First-principles data

Formula, Symmetry, Case, Method, Remark, Result, experimental value
ordered Sn0.25Si0.25Ge0.5O2, P-1, +0.5% biaxial strain in the (001) plane, DFT (r2SCAN), -, length of lattice vector a 4.483 angstrom; length of lattice vector b 5.320 angstrom; unit cell dimension c 5.285 angstrom; mass per unit volume 6.021 g/cm3; avg. NN distance r_NN 1.845 angstrom; min. Si–1NN distance 1.788 angstrom, -
Ga4TeSe3, P3m1, "+1% biaxial strain in the (0001) plane, other dimensions held", PBE+D3, -, harmonic average of the effective mass of holes over crystal directions 0.156 m0; strain energy per atom 1.754 meV atom⁻¹; mean in-plane normal stress in the tension-positive convention 0.977 GPa, -
Al2PCl, R-3m, -, DFT-PBEsol, -, mass per unit volume 2.648 g/cm3; avg. NN distance r_NN 2.588 angstrom; length of lattice vector a 3.690 angstrom; unit cell dimension c 19.21 angstrom; average Al-site bond length (6 nearest neighbors) 2.675 angstrom, -
ordered GeZr0.5Ti0.5O4, P-42m, -, SevenNet-l3i5+D3(BJ) (machine-learned potential), -, V/N 10.4 Å³/atom, -
AlNi2As, Pmc2_1, +2% biaxial strain in the (100) plane, PW91, -, V/N 13.9 Å³/atom, -
CuLiHBr, P3m1, -, hybrid DFT (HSE06), -, calculated E_gap 2.26 eV, -
HfZr3O8, Amm2, +1.5% uniaxial strain along [100], DFT-PBEsol, -, "strain energy per atom 1.755 meV atom⁻¹; uniaxial stress (+ tensile, − compressive) 3.532 GPa", -
Sc3Ge2N3O4, I-4m2, -, DFT (r2SCAN), -, ΔE_f -1.77 eV per atom, -
Y2O3, R-3m, -, PET-MAD-S 1.6 (machine-learned potential), -, V/N 24.1 Å³/atom, "Y2O3 (Ia-3): volume = 14.90 Å³/atom (295 K, diffraction)"
ordered Cd0.5Zn0.5Se0.25Te0.75, R3m, -, hybrid DFT (HSE06), -, calculated E_gap 1.29 eV, -
BaSrTi2O6, P4mm, -1% biaxial strain in the (110) plane, DFT-PBEsol, -, V/N 12.1 Å³/atom, -
MgSc2GeO6, P21/c, at 10 GPa, DFT (r2SCAN), without LO-TO splitting, highest-frequency Γ mode without LO–TO splitting 750 cm-1, -
ordered Ta0.5Nb0.5N, P321, -, DFT-PBEsol, -, ΔE_f -1.37 eV per atom, -
ordered Sc0.5Ga0.5N, P3m1, on the lattice of ScInN2, optB88-vdW, -, calculated minimum direct band gap 1.236 eV, -
NiFeS4, P2/m, -, DFT (LDA), -, electronic DOS in a window of about ±0.2 eV centered on the Fermi energy 0.558 states/eV per atom, -
VCaAsO6, Cm, -, DFT (r2SCAN), -, "mass per unit volume 3.384 g/cm3; avg. NN distance r_NN 1.765 angstrom; length of lattice vector a 10.35 angstrom; length of lattice vector b 3.709 angstrom; unit cell dimension c 6.895 angstrom; ∠(a, c) of the conventional cell 103.8 deg", -